DFT results

Formula & Space group & System & Theory & Remark & Result & expt. \\
\hline
ZnInGaSe3Te & #1 & - & HSE06 & - & longest Se–neighbour distance in the first coordination sphere 2.615 Å & - \\
HgBe7S5Se3 & #156 & - & r²SCAN+rVV10 & - & ΔE_f -1.0 eV atom⁻¹ & - \\
WMoGeSi3 & #99 & +0.75% biaxial strain in the (001) plane & r2SCAN & - & volume 14 Å3/atom & - \\
C20H10I8O4 & #2 & - & TASK & - & directional harmonic mean hole mass ⟨1/m_h*⟩⁻¹ 1.759 m_e & - \\
MgPt2Al & P4/mmm & +1% uniaxial strain along [001], other dimensions held & r2SCAN & - & calculated VBM–CBM gap 0.0 eV & - \\
Sr2Nb2O7 & C2/m & - & PBEsol & without LO-TO splitting & highest optical phonon frequency at Γ 855 cm^-1 & Sr2Nb2O7 (Cmc21): highest zone-centre phonon 864.9 cm⁻¹ (300 K, Raman scattering) \\
Ca2MnBr6 & R-3 & - & HSE06 & - & calculated VBM–CBM gap 4.9 eV & - \\
Sr2RuAlO6 & #225 & - & r2SCAN & not the ground state & magnetization M 0.3 μ_B/atom & - \\
Au2AgCu2In & #187 & - & optB88-vdW & - & calculated VBM–CBM gap 0.0 eV & - \\
Cd2MgS2Se & Imm2 & - & PBE0@PBE & - & calculated VBM–CBM gap 3.2 eV & - \\
Pd9NiAg2 & #123 & -3% biaxial strain in the (001) plane & PBEsol+SOC & doubtful: the k-mesh, or the interpolation on it, may be too coarse & magnetization M 0.1 μ_B/atom & - \\
RuO4 & #15 & - & HSE06+D3(BJ) & - & calculated VBM–CBM gap 3.5 eV & - \\
SrMnSO6 & #149 & - & SCAN+rVV10 & - & magnetization M 0.3 μ_B/atom & - \\
Ag8CuBi3 & #156 & - & optB88-vdW & doubtful & mean density of states in a window of roughly ±0.4 eV centred on E_F 0.373 states/eV per atom & - \\
ZrGeO4 & #8 & - & HSE06 & - & calculated minimum direct energy gap 5.037 eV & - \\
MgZr8 & P6/mmm & - & PBEsol & - & mean density of states in a window of roughly ±0.2 eV centred on E_F 0.917 states/eV per atom; Hill shear modulus 49.53 GPa; modulus of elasticity (Hill average) 126.2 GPa; second-order elastic constant C11 169.5 GPa; second-order elastic constant C12 58.71 GPa; second-order elastic constant C13 46.23 GPa & - \\
Mg2MoO5 & #63 & at 5 GPa & DD-r²SCANH & - & calculated minimum direct energy gap 4.118 eV & - \\
HNiO2 & #31 & - & HSE06 & - & mean density of states in a window of roughly ±0.2 eV centred on E_F 0.111 states/eV per atom & - \\
TaNb3Ru2Si4 & #8 & - & r2SCAN & - & mass per unit volume 8.594 g/cc; mean NN distance 2.477 Å; lattice constant a 8.649 Å; lattice constant b 5.170 Å; unit-cell parameter c 7.402 Å; interaxial angle β in the conventional cell 115.3 degrees & - \\
spinel Mg2GeO4 & - & at 7.5 GPa & HLE17 & doubtful & directional harmonic mean hole mass ⟨1/m_h*⟩⁻¹ 1.123 m_e & - \\
C2Cl4N3P & #63 & at 1.5 GPa & r²SCAN+D3(BJ) & doubtful & average electron effective mass 3.25 m_e & - \\
TeS2 & #164 & - & rev-vdW-DF2 & - & volume 24 Å3/atom & - \\
LaAuCu4 & F-43m & - & r2SCAN & - & bulk modulus K 115 GPa & - \\
Cd3Zn5S4Se4 & #156 & at 2 GPa & PBEsol & - & average electron effective mass 0.11 m_e & - \\